DFT results

- AgNi2S4 in P2/m, no. 10, in the unit cell of Pt2AgS4: r2SCAN density of states within about 0.4 eV of the Fermi energy 0.421 states/eV per atom
- Re4S5Se2Te in P3m1, no. 156: r²SCAN+D3(BJ) E_form -0.25 eV per atom
- Bi2UO6 in P-3m1, no. 164, +0.5% biaxial strain parallel to (0001): r2SCAN cell length a 3.920 Å, c 9.437 Å, ρ 9.941 g/cm^3, ⟨dNN⟩ 2.201 Å, shortest U–neighbor distance in the first coordination shell 1.984 Å, maximum first-shell bond length around uranium 1.984 Å
- C8H6CrS4 in P-1, no. 2: rVV10 (remark: doubtful) effective mass of electrons 2.51 m_0
- wurtzite CdS in P63mc: HSE06 cell volume per atom 25.6 Å³ per atom [experiment: volume 25.12 Å³/atom (diffraction)]
- Mg4ZnSe2Te3 in C2/m, no. 12: PET-OMat-S (machine-learned potential) lowest Γ-point phonon frequency excluding acoustic modes (imaginary reported as negative) -75.41 cm-1
- YGeTaO6 in P312, no. 149, -2% biaxial strain parallel to (0001): HSE06 computed smallest valence-to-conduction band gap at the same k-point 5.500 eV, optical transition energy (median) 11.06 eV
- GaAlCu2Ni2Ru2 in P4mm, no. 99: PET-OMat-S (machine-learned potential) elastic tensor component C44 113.2 GPa, Poisson's ratio (Hill) 0.353
- CrW2Se4Te2 in P3m1, no. 156: r²SCAN+rVV10 cell volume per atom 22.5 Å³ per atom
- PtCu6Ga in P-6m2: PET-OMat-S (machine-learned potential) cell volume per atom 12.8 Å³ per atom
- GeSe2 in I-42d, no. 122, P = 2 GPa: r2SCAN effective mass of electrons 0.50 m_0
- Ni8Zn in I4/mmm: r2SCAN ρ 9.198 g/cm^3, ⟨dNN⟩ 2.448 Å, cell length a 7.431 Å, c 3.498 Å, average of the 12 shortest interatomic distances from the Zn site 2.493 Å
- AgLi5O4 in C2/m, no. 12: HSE06 computed smallest valence-to-conduction band gap at the same k-point 3.013 eV, optical transition energy (median) 6.174 eV
- Al2TiO5 in Pnnm: TASK computed smallest valence-to-conduction band gap at the same k-point 4.761 eV
- C12H32N2O9 in C2, no. 5: r²SCAN+D3(BJ) cell volume per atom 7.8 Å³ per atom [experiment: volume 8.25 Å³/atom (120 K, diffraction)]
- CoMo7 in R-3m, no. 166: PBEsol (remark: not the ground state) lowest Γ-point phonon frequency excluding acoustic modes (imaginary reported as negative) 126.6 cm-1